Computed values

kyanite (Al2SiO5), -2.4% uniaxial strain parallel to [100] by DFT (r2SCAN) => hole effective mass (harmonic mean over directions) 2.571 m_e, σ_uniaxial (tensile > 0) -9.115 GPa
MgPbSnTe3 (space group P3m1), +3% strain along the [0001] axis, no transverse cell relaxation by r2SCANh => theoretical lowest direct band-gap energy E_dir 1.245 eV
Cu3NiSe2S2 (space group Cmm2) by DFT (PBEsol) => theoretical VBM–CBM gap 0.0 eV
Ag2CuPbSe4 (space group I-4) by GAM (remark: doubtful: it includes the strain energy of another functional's geometry) => formation energy 0.0 eV atom⁻¹
ScIn2BN4 (space group R3m) by PET-MAD-S 1.6 (machine-learned potential) => formation energy -0.4 eV atom⁻¹
V3C2 (space group Cmcm) by DFT (r2SCAN) => elastic Debye temperature θD 832.6 K
MoRuIrO6 (space group P3m1) by hybrid DFT (HSE06) => net spin moment 0.2 μ_B/atom
Sn2S3Te (space group P3m1), +3% uniaxial strain parallel to [1-100] by rev-vdW-DF2 => average lateral strain -1.061 %
Hf2Ga2C (space group R-3m) by PET-MAD-S 1.6 (machine-learned potential) => stiffness matrix element C44 30.36 GPa, VRH Poisson's ratio 0.275, polycrystalline longitudinal elastic wave velocity vl 4.417 km/s, polycrystalline shear wave velocity 2.462 km/s, elastic Debye temperature θD 316.1 K
PF3 (space group Ama2) by DD-RSH-CAM => photon energy at which the absorption coefficient reaches 10 μm⁻¹ 11.27 eV, reflectance at 589 nm 2.089 %, refractive index at 589 nm 1.338, optical constant k at λ = 589 nm 0.000, refractive index at 193 nm 1.389, optical constant k at λ = 193 nm 0.000
HgTl2PbBr4 (space group C2/m), (100) plane strained biaxially by -1% by DFT (r2SCAN) => electron effective mass 0.34 m_e
AlPTe2Se2 (space group P1) by MS-PBEl => formation energy -0.2 eV atom⁻¹
Ca2MgAg4Zn3 (space group P-4m2) by hybrid DFT (HSE06) => average volume per atom 22 Å3/atom
Pb3CdSe4 (space group P4/mmm), (100) plane strained biaxially by -1% by GFN1-xTB (tight binding) => ΔE vs. the undeformed cell 1.902 meV per atom, direction-averaged in-plane stress σip (positive for tension) -1.181 GPa
Sn4AlC2Se (space group P-6m2) by DFT (PBEsol) => formation energy 0.6 eV atom⁻¹
C5H3ClN2O2 (space group P1), P = 4 GPa by vdW-DF-cx => electron effective mass 1.64 m_e
Sr2AuAsO6 (space group C2/m) by DFT (PBEsol) (remark: doubtful) => electron effective mass 3.52 m_e
Au3In2 (space group R-3m) by DFT (r2SCAN) => density 12.24 g/cm3, average nearest-neighbor distance 2.800 Å, cell length a 3.959 Å, c-axis length 24.60 Å, min. NN distance for Au 2.780 Å
AuCu5Sn6 (space group P-3m1) by DFT (PBEsol) => average DOS within approximately ±0.4 eV of the Fermi level 0.326 states/eV per atom
TaW3NiSi7 (space group Pmm2) by DFT (LDA) => theoretical VBM–CBM gap 0.0 eV
BaTiV2O8 (space group P-3m1) by DFT (PBEsol) => wavenumber of the lowest-lying optical phonon at the Brillouin zone centre (negative if imaginary) 27.01 cm⁻¹, mean electronic dielectric constant ε∞ 4.702, long-wavelength refractive index n∞ averaged over polarisation directions 2.168, birefringence Δn (ne − no) -0.163
CsKMgPb (space group Amm2) by PET-OMAD-S (machine-learned potential) => formation energy -0.1 eV atom⁻¹
PdPtSi2 (space group P4mm) by DFT (PBEsol) => compression modulus 188 GPa
PbSnS2 (space group Amm2), at the lattice parameters of PbSnSe2 by r2SCAN+SOC => electron effective mass 0.19 m_e
La3Cr2N6 (space group I4/mmm), alternating spin-up and spin-down (110) planes by MS-PBEl (remark: doubtful: it includes the strain energy of another functional's geometry) => energy difference ΔE relative to the ferromagnetically initialised solution 20.48 meV per Cr atom
MoFe3 (space group Pm-3m) by DFT (PBEsol) => average DOS within approximately ±0.2 eV of the Fermi level 1.101 states/eV per atom, mean Fermi speed 3.151 10⁵ m/s, near-EF spin polarization -42.27 %, G_VRH 129.1 GPa, VRH Young's modulus 336.1 GPa, stiffness matrix element C11 376.5 GPa
Mn2Co3 (space group R-3m) by DFT (PBEsol) => average volume per atom 11 Å3/atom
Ba2RuFeO6 (space group Fm-3m), -0.75% uniaxial strain along [111] by v2-sregTM => net spin moment 0.8 μ_B/atom
Ni4CuAl3 (space group Pmmm) by vdW-DF-cx => average volume per atom 12 Å3/atom
FePt2 (space group I41/amd), alternating spin-up and spin-down (110) planes by DFT (r2SCAN) => average DOS within approximately ±0.4 eV of the Fermi level 0.815 states/eV per atom, maximum local spin moment 3.521 μ_B, energy relative to the ferromagnetically initialized state 181.5 meV per Fe atom
YCuZnGe2 (space group I4mm) by DFT (r2SCAN) => average DOS within approximately ±0.2 eV of the Fermi level 0.267 states/eV per atom
C2H6Zn (space group P21/c) by r2SCAN+rVV10 => average volume per atom 9 Å3/atom; vs experiment: volume = 10.61 Å³/atom (150 K, diffraction)